{"compound": "tetragonal YCo2B2", "space_group": "I4/mmm", "system": "(103) surface plane, spin-restricted", "method": "PBEsol", "electron work function [eV]": 4.0}
{"compound": "orthorhombic Li2Pd2H3", "space_group": "Cmmm", "system": "(100) surface plane", "method": "r²SCAN", "remark": "perhaps lowered by a distortion", "surface energy γ [J/m2]": 0.8}
{"compound": "Tl6Ti2O6Se", "space_group": "C2/m", "method": "r²SCAN+rVV10", "formation energy per atom [eV atom⁻¹]": -1.7}
{"compound": "monoclinic Au5Sn6", "space_group": "C2/m", "method": "Meep, on r²SCAN", "wire-grid extinction ratio (ER) at λ = 248 nm [dB]": 13.3, "wire-grid polarizer transmittance at 248 nm [%]": 41}
{"compound": "hexagonal Co3SnGe2", "space_group": "P6/mmm", "method": "r²SCAN", "atomic volume [Å³/atom]": 14}
{"compound": "rhombohedral Nb2CS2", "space_group": "R-3m", "method": "r²SCAN", "atomic volume [Å³/atom]": 17, "experiment": "volume 15.76 Å³/atom (diffraction)"}
{"compound": "cubic Be4SiP4", "space_group": "P-43m", "method": "r²SCAN", "G [GPa]": 73, "E [GPa]": 178}
{"compound": "triclinic CuAl2Si2As5", "space_group": "P1", "method": "r²SCAN", "G [GPa]": 48, "E [GPa]": 120}
{"compound": "zinc-blende BSb", "method": "r²SCAN with the gap of HSE06, with independent particles", "n_max at 1550 nm": 3.12}
{"compound": "triclinic LuY(BO3)2", "space_group": "P-1", "method": "r²SCAN0, of the electrons alone, at long wavelengths", "n": 1.725, "refractive index anisotropy (Δn)": 0.070}
{"compound": "triclinic La4Be5B11O27F", "space_group": "P1", "method": "r²SCAN+rVV10", "formation energy per atom [eV atom⁻¹]": -3.1}
{"compound": "La4O2NTe2F", "space_group": "C222", "system": "gap: HSE06, wavelength: 193, period: 100, width: 30, height: 150", "method": "r²SCAN with the gap of HSE06, with independent particles", "refractive index n of the film at 193 nm": 2.04, "film extinction coefficient at 193 nm": 1.69}